GGA-PBEsol run on TiBiAl2O6 [R32] finished: heat of formation = -2.44 eV per atom
r2SCAN+rVV10 run on Lu2Pd2Pb [P4/mbm, No. 127] finished: average volume per atom = 21.1 Å³/atom [experiment: volume = 21.07 Å³/atom (diffraction)]
SevenNet-l3i5 (machine-learned potential) run on tetragonal cesium superoxide [I4/mmm, No. 139], (001) biaxial strain, ε∥ = +2%, ε⊥ = 0 (remark: without LO-TO splitting) finished: maximum zone-center phonon frequency (no LO-TO splitting) = 1108 1/cm [experiment: unstrained CsO2 (I4/mmm): highest zone-centre phonon = 1137 cm⁻¹ (300 K, Raman)]
PBE+D3(BJ) run on HfZrSSe3 [P3m1] finished: average volume per atom = 23.6 Å³/atom
PET-OMat-S (machine-learned potential) run on Fe2Co3Ni3 [P4mm] finished: lowest optical phonon frequency at Γ (imaginary shown as negative) = 148.2 1/cm
MACE-MPA-0+D3(BJ) (machine-learned potential) run on WMoS2Te2 [P-6m2, No. 187] finished: bulk modulus B0 = 44 GPa
GGA-PBEsol run on MgPd2In [Fm-3m] finished: average volume per atom = 16.6 Å³/atom
rev-vdW-DF2 run on MoNbVSi6 [P2, No. 3] finished: heat of formation = -0.42 eV per atom
optB88-vdW run on CsCl-type ruthenium monosilicide [Pm-3m, No. 221], biaxially strained by -2% in the (001) plane (remark: doubtful) finished: electronic density of states near the Fermi level (within about 0.2 eV) = 0.134 states/eV per atom
GGA-PBEsol run on InGaAs2 [P3m1], +1.6% biaxial strain in the (0001) plane, other dimensions held finished: lowest optical phonon frequency at Γ (imaginary shown as negative) = 36.82 1/cm
GGA-PBEsol run on SnTi3S8 [P-4, No. 81] finished: bulk modulus B0 = 18 GPa
r²SCAN run on HfWO5 [I4mm, No. 107] (remark: doubtful) finished: directionally averaged hole effective mass (harmonic mean) = 1.576 m_e
PBE+D3(BJ) run on SbVSe4 [P-6m2], spins alternating (0001) planes finished: magnetic moment per atom = 0.00 μB per atom
PW91 run on GeHf2O6 [C222, No. 21], biaxially strained by -2% in the (100) plane finished: me* = 0.66 m_e
GW (G0W0 from LDA) run on BAlN2 [P3m1, No. 156] finished: theoretical min. direct gap = 6.708 eV
optB88-vdW run on Pd2CoNiO4 [P2/m, No. 10] (remark: doubtful: it includes the strain energy of another functional's geometry) finished: heat of formation = -1.01 eV per atom
HSE run on AgCrTe2 [R3m, No. 160], biaxially strained by +3% in the (0001) plane finished: magnetic moment per atom = 0.75 μB per atom
r²SCAN run on lithium niobite (LiNbO2), at 3 GPa finished: average volume per atom = 9.3 Å³/atom [experiment: LiNbO2 (P63/mmc) at ambient pressure: volume = 9.66 Å³/atom (diffraction)]
GGA-PBEsol run on MoPdSi [F-43m, No. 216] finished: average volume per atom = 16.7 Å³/atom
PET-OMat-S (machine-learned potential) run on CdHg4Te5 [I-4m2, No. 119] finished: average volume per atom = 36.9 Å³/atom
r²SCAN run on CoPd3Ni2Si3 [I-4m2, No. 119] finished: average volume per atom = 14.2 Å³/atom
GGA-PBE run on AgAl [P-6m2, No. 187], uniaxial strain ∥ [0001]: +1.6% (remark: doubtful) finished: elastic strain energy = 1.869 meV per atom
r²SCAN run on ThIrPb [P-62m, No. 189] finished: electronic density of states near the Fermi level (within about 0.2 eV) = 0.232 states/eV per atom
DFT-LDA run on MoSeTe [P6_3mc, No. 186] finished: me* = 0.48 m_e